Q: What does PET-OMAD-S (machine-learned potential) give for a neutral P vacancy (V_P) in Pd2CaP2 (space group I4/mmm) (25-atom supercell, elemental reference states)?
A: The formation energy is 2.01 eV.

Task: estimate the optB88-vdW result for α-quartz GeO2 (space group P3121) (remark: doubtful: it includes the strain energy of another functional's geometry).
Answer: ΔE_f -1.71 eV per atom
Measurements on it find a formation enthalpy of -132.58 kcal/mol (hexagonal, 298 K, fluorine bomb calorimetry).

Task: estimate the PBE+D3(BJ) result for TiZrSe4 (space group P2/m).
Answer: average volume per atom 22.4 A^3/atom
In the lab, TiZrSe4 (P2/m) shows a volume of 23.13 Å³/atom (diffraction).

Task: estimate the revPBE result for the Al3Cu2(0001) surface (space group P-3m1) (20.2-Å-thick slab).
Answer: N(E) within ~0.2 eV of E_F 0.310 states/eV per atom

Q: What does RPBE give for the Pt2GeSi(010) surface (space group P2_1/m) (5.5-Å-thick slab)?
A: The computed E_g is 0.00 eV.

Q: What does HSE06@PBE give for a freestanding sheet of BiSbSeTe2 (space group R3m) (2 layers thick) (remark: doubtful)?
A: The conduction band minimum below the vacuum level is 4.42 eV.

Task: estimate the MACE-MPA-0 (machine-learned potential) result for AlGaSb2 (space group Cm).
Answer: ΔE_f 0.04 eV per atom

Task: estimate the DFT-LDA result for the (100) surface plane of ZrO2 (zirconium oxide) (space group P4_2/nmc) (9.0-Å-thick slab).
Answer: conduction band minimum below the vacuum level 2.48 eV
Experimentally, ZrO2 (phase not stated) has an electron affinity of 2.5 eV.